{"compound": "γ-YDS", "method": "an estimate of Ce³⁺'s light (r2SCAN+U ΔSCF and a learned potential's force constants)", "estimated Stokes shift of Ce³⁺ [eV]": 0.32, "estimated width of each of Ce³⁺'s two emission bands at 300 K [meV]": 232}
{"compound": "NaLi2CaAlSiN4", "space_group": "Pc", "method": "an estimate of Ce³⁺'s light (PBEsol ΔSCF and a learned potential's force constants)", "estimated Stokes shift of Ce³⁺ [eV]": 0.19, "estimated width of each of Ce³⁺'s two emission bands at 300 K [meV]": 183}
{"compound": "AlLaSrBaO5", "space_group": "Ima2, No. 46", "method": "an estimate of Ce³⁺'s light (PBEsol ΔSCF and a learned potential's force constants)", "estimated Stokes shift of Ce³⁺ [eV]": 0.27, "estimated width of each of Ce³⁺'s two emission bands at 300 K [meV]": 213}
{"compound": "SrBaCs2I6", "space_group": "P2_1/c, No. 14", "method": "an estimate of Ce³⁺'s light (PBEsol ΔSCF and a learned potential's force constants)", "estimated Stokes shift of Ce³⁺ [eV]": 0.20, "estimated width of each of Ce³⁺'s two emission bands at 300 K [meV]": 169}
{"compound": "Li4CaMg2Si2N6", "space_group": "P-1", "method": "an estimate of Ce³⁺'s light (PBEsol ΔSCF and a learned potential's force constants)", "estimated Stokes shift of Ce³⁺ [eV]": 0.23, "estimated width of each of Ce³⁺'s two emission bands at 300 K [meV]": 217}
{"compound": "AlSr2BaO4F", "space_group": "I4/mcm, No. 140", "method": "an estimate of Ce³⁺'s light (PBEsol ΔSCF and a learned potential's force constants)", "estimated Stokes shift of Ce³⁺ [eV]": 0.16, "estimated width of each of Ce³⁺'s two emission bands at 300 K [meV]": 163}
{"compound": "vaterite-type YBO3", "space_group": "C2/c", "method": "an estimate of Ce³⁺'s light (PBEsol ΔSCF and a learned potential's force constants)", "estimated Stokes shift of Ce³⁺ [eV]": 0.10, "estimated width of each of Ce³⁺'s two emission bands at 300 K [meV]": 133}
{"compound": "Rb3GdSc2O6", "space_group": "C2/m", "method": "an estimate of Ce³⁺'s light (PBEsol ΔSCF and a learned potential's force constants)", "estimated Stokes shift of Ce³⁺ [eV]": 0.25, "estimated width of each of Ce³⁺'s two emission bands at 300 K [meV]": 222}